crystal, symmetry, system, method, remark, result, experimental value
Rb2MgHfO4 (rubidium magnesium hafnium oxide), "Pnnm, #58", -, r2SCAN meta-GGA, -, average volume per atom 14.6 Å^3/atom, -
MnSb2Se4, R-3m, -, r²SCAN+rVV10, -, net magnetization 0.00 μ_B/atom, -
LiAgAt2, P-421m, -, r2SCAN meta-GGA, -, computed band-gap energy 1.62 eV, -
MoO, P-1, -, r2SCAN meta-GGA, -, average volume per atom 11.8 Å^3/atom, -
Ni2WO5 (nickel tungsten oxide), "P-1, #2", -, r²SCAN+rVV10, -, mass density 7.69 g/cm3; energy above the convex hull of competing phases 28 meV per atom; cohesive energy E_c 5.86 eV per atom, -
VTe2 (vanadium telluride), "P-3m1, #164", -, r²SCAN+D4, -, average volume per atom 26.2 Å^3/atom, VTe2 (C2/m): volume = 24.47 Å³/atom (diffraction)
AgO (silver oxide), "P2_1/c, #14", -, the RPA on the volume (on r²SCAN's orbitals), -, RPA equilibrium volume 13.50 Å^3/atom, volume = 13.33 Å³/atom (diffraction)
Cr2Mn2Fe2Si5 (chromium manganese iron silicide), "Ibam, #72", -, DFT (PBEsol), -, net magnetization 0.00 μ_B/atom, -
1T-SnS2, -, -, derived from the RPA on formation and cohesion (on r²SCAN's orbitals), -, ΔE_f per S atom (RPA) -0.82 eV, -
LaCrO3, R-3c, -, r²SCAN+U, -, formation energy from the elements -3.20 eV per atom, "LaCrO3 (Pnma): formation enthalpy = -1536 kJ/mol (298.15 K, from solid-state cell emf measured at 875-1175 K)"
Mg7B, I4/mmm, -, r2SCAN meta-GGA, -, average volume per atom 20.9 Å^3/atom, -
LiFeAlH6, R3, "(0001) surface, no spin", r2SCAN meta-GGA, may be polar, surface energy σ 0.66 J/m^2, -
AlTiS3 (aluminum titanium sulfide), "P6_3/mmc, #194", -, r²SCAN+rVV10, the magnetic order is undecided, maximum local magnetic moment 0.47 Bohr magnetons; saturation magnetization 0.00 T; Fermi-level spin polarization magnitude 0.00 %; FM stabilisation energy against the most favourable competing order -2 meV per magnetic atom, -
NaLi5Ba3Fe3Al3As8P, "Pmmn, #59", -, DFT (PBEsol), -, incompressibility 61 GPa, -
Ac2Cu2O5 (actinium copper oxide), "P4_2/m, #84", -, r²SCAN+U, -, maximum local magnetic moment 0.60 Bohr magnetons; saturation magnetization 0.00 T; FM stabilisation energy against the most favourable competing order -19 meV per magnetic atom, -
Y3HfN4 (yttrium hafnium nitride), "Cmmm, #65", -, r2SCAN meta-GGA, -, net magnetization 0.00 μ_B/atom, -
GeV2S5, "C2/m, #12", -, r²SCAN+rVV10, -, mass density 3.09 g/cm3; energy above the convex hull of competing phases 152 meV per atom; cohesive energy E_c 4.45 eV per atom, -
FeAsO3, "R-3, #148", -, r²SCAN+U+rVV10, -, rigidity modulus 29 GPa; elastic modulus 73 GPa, -
Nb2Cr4C3 (niobium chromium carbide), "P4/nmm, #129", -, r2SCAN meta-GGA, -, energy above the convex hull of competing phases 63 meV per atom; cohesive energy E_c 5.74 eV per atom; total density of states (TDOS) at E_F 0.20 per eV per atom, -
Rh2ZrS5, R-3c, -, r²SCAN+rVV10, -, computed band-gap energy 0.89 eV, -
Ti2C, Fd-3m, -, "PBEsol+DMFT at 600 K with a fixed double counting, paramagnetic", -, "computed paramagnetic-phase band gap from dynamical mean-field theory 0.0 eV; mass renormalisation factor within DMFT 1.14; linear specific-heat coefficient γ (DMFT, per f.u.) 3.2 mJ/(mol K²); maximum instantaneous local moment along a single axis (DMFT) 1.57 Bohr magnetons; largest screened local moment along one axis from paramagnetic DMFT 0.07 Bohr magnetons", -
BiOF, Pbcm, -, r2SCAN meta-GGA, -, mass density 9.16 g/cm3; energy above the convex hull of competing phases -25 meV per atom; cohesive energy E_c 3.95 eV per atom, "BiOF (zavaritskite, P4/nmm): density = 9 g/cm³ (measured specific gravity)"
BaSiF6, F-43m, -, HSE06 hybrid DFT, -, computed band-gap energy 10.09 eV, -
Mg2Co6C (magnesium cobalt carbide), "Fm-3m, #225", -, DFT (PBEsol), -, incompressibility 192 GPa, -